DFT results

monoclinic ordered BaCd2Si1.5Ge0.5O7 (space group Pm, no. 6) was studied in DFT (r2SCAN), where its CBM effective mass equals 0.43 m₀.
Within SevenNet-0 (machine-learned potential), tetragonal LaVS4 (space group I41/a, no. 88) is found to have a C44 of 13.56 GPa, an isotropic Poisson ratio (VRH) of 0.365, a longitudinal sound velocity vl (polycrystalline) of 4.217 km s⁻¹, a transverse sound velocity vt of the polycrystalline aggregate of 1.943 km s⁻¹ and a Debye temperature from elastic constants of 226.6 K.
triclinic C8H28F6N2O4V2 (space group P-1, no. 2) was studied in r2SCAN+D3(BJ), where its distance from H to its farthest first-shell neighbor equals 1.088 Å.
Within MACE-MPA-0 (machine-learned potential), orthorhombic VCr2B4 (space group Immm, no. 71) is found to have a softest optical mode frequency at q = 0 (negative if unstable) of 217.9 cm-1.
Within hybrid DFT (HSE06), Ca2V3O8 (space group C2/m) is found to have a maximum local spin moment of 0.851 Bohr magnetons.
Within DFT (r2SCAN), HfTi2C2 (space group P3m1) (at 5 GPa) is found to have an average DOS within approximately ±0.2 eV of the Fermi level of 0.347 states/eV per atom.
tetragonal VNi7Ge2 (space group I4/mmm, no. 139) (P = 6 GPa) was studied in DFT (r2SCAN), where its calculated band-gap energy equals 0.00 eV.
Within DFT (PBEsol), R-Nb2O5 (space group C2/m) (-1% biaxial strain in the (010) plane) is found to have an atomic volume of 13.7 A^3/atom. Measurements on unstrained Nb2O5 (C2/m) find a volume of 14.64 Å³/atom (diffraction).
Within DFT (r2SCAN), orthorhombic Tl2AgSb (space group Amm2, no. 38) (P = 2 GPa) is found to have an a-axis lattice constant of 4.720 Å, a b lattice parameter of 5.895 Å, a c-axis length of 7.925 Å, a calculated density of 9.614 g/cm³, an average nearest-neighbor distance of 2.860 Å and a distance from antimony to the closest atom in its first coordination shell of 2.746 Å.
Within DFT (PBEsol), monoclinic AgAuIn3 (space group P2/m, no. 10) is found to have a formation enthalpy of -0.09 eV atom⁻¹.
Within TPSSh, AgC2N3 (space group Cmcm) (-1% uniaxial strain along [001]) is found to have a calculated band-gap energy of 3.88 eV.
rhombohedral Sc2InSbO6 (space group R3, no. 146) (at the lattice parameters of Sc2BiSbO6) was studied in DFT (r2SCAN), where its arithmetic mean of the Voigt and Reuss shear moduli equals 37.35 GPa, its VRH-averaged elastic modulus E equals 85.12 GPa, its C11 equals 127.1 GPa, its C12 equals 37.54 GPa and its C13 equals -7.50 GPa.